compound; symmetry; system; experimental value; theory; remark; highest optical phonon frequency at Γ [cm^-1]
CaHSCl; P63mc, no. 186; in the SrHSCl lattice; -; DFT-r2SCAN; without LO-TO splitting; 2705
CdSiS3; R-3, no. 148; -; -; optPBE-vdW; without LO-TO splitting; 426
δ-Al3Ni2; P-3m1, no. 164; shear strain of +1.5% between the [0001] and [11-20] directions; -; MEAM (force field); without LO-TO splitting; 420
TaGeSe2; P-6m2, no. 187; -; -; PET-MAD-S 1.6 (machine-learned potential); without LO-TO splitting; 268
ordered Ta0.5Nb0.5WMo4; P-1, no. 2; (100) biaxial strain, ε = -1.2%; -; DFT-r2SCAN; without LO-TO splitting; 283
Rh2ZnGe; P4/mmm, no. 123; -; -; DFT-HSE06; without LO-TO splitting; 239
LiBiSSe; R3m, no. 160; -; -; DFT-PBEsol; without LO-TO splitting; 251
Pb3Ge2S2Se3; R3m, no. 160; -; -; DFT-r2SCAN; without LO-TO splitting; 238
BaPb2Te3; P-3m1, no. 164; -; -; DFT-PBEsol; without LO-TO splitting; 120
Sc2Se3 (scandium(III) selenide); C2/m, no. 12; -; -; DFT-PBEsol; without LO-TO splitting; 300
Rb6OTe2; Fm-3m; on the lattice of Cs6OTe2; -; DFT-PBEsol; without LO-TO splitting; 276
PdPbF6; R-3m, no. 166; -; -; DFT-PBEsol; without LO-TO splitting; 567
TiTaS3Se; P3m1, no. 156; in the HfTaS3Se lattice; -; rVV10; without LO-TO splitting; 332
V2GaC; P63/mmc; +1.2% uniaxial strain along [11-20]; -; DFT-r2SCAN; without LO-TO splitting; 701
Ga3Al2As2Sb3; R3m; -; -; DFT-HSE06; without LO-TO splitting; 359
1T-HfSe2; P-3m1; -; -; rev-vdW-DF2; without LO-TO splitting; 224
Sc4PAsBiSb; P2/m, no. 10; -; -; DFT-PBEsol; without LO-TO splitting; 302
ordered InSn0.5Ge0.5Se2; P2/m, no. 10; -; -; DFT-r2SCAN; without LO-TO splitting; 150
YCd2SbO6; R3, no. 146; shear strain of +2.25% between the [0001] and [11-20] directions; -; DFT-r2SCAN; without LO-TO splitting; 712
In7As6Sb; R3m, no. 160; -; -; PET-OMAD-S+D3(BJ) (machine-learned potential); without LO-TO splitting; 228
ordered BeSe0.4Te0.6; I-4m2, no. 119; -; -; DFT-PBEsol; without LO-TO splitting; 564
Sr4CoAu; P4/mmm, no. 123; -; -; MACE-MPA-0 (machine-learned potential); without LO-TO splitting; 121
Y2ZrN3; P-3m1, no. 164; under 4 GPa; -; HSE12s; without LO-TO splitting; 542
ordered In0.8Ga0.2As; Imm2, no. 44; -; In0.8Ga0.2As (alloy, F-43m): highest zone-centre phonon 250 cm⁻¹ (far-infrared reflectivity); PET-OMat-S (machine-learned potential); without LO-TO splitting; 228
yuanjiangite (AuSn); -; uniaxially strained by -1% along [0001]; -; GAM; without LO-TO splitting; 129
CaMg2Ag2; I4/mmm, no. 139; -; -; DFT-HSE06; without LO-TO splitting; 266
CuAgB2S4; I-4, no. 82; -; -; DFT-r2SCAN; without LO-TO splitting; 646
Hg2AgAlTe4; I-42m, no. 121; -; -; PET-OMAD-S (machine-learned potential); without LO-TO splitting; 292
MnFe; Cmmm, no. 65; -; -; MEAM (force field); without LO-TO splitting; 207
CaMgAu2In2; P-3m1, no. 164; -; -; PET-MAD-S 1.6 (machine-learned potential); without LO-TO splitting; 219
ordered Si0.25Ge0.75O2; P-4, no. 81; (001) biaxial strain, ε = -2.4%; -; DFT-HSE06; without LO-TO splitting; 1069
Ba4Pt2ZnCuSb4; Imm2, no. 44; -3% uniaxial deformation along [001], cell otherwise fixed; -; DFT-PBEsol; without LO-TO splitting; 205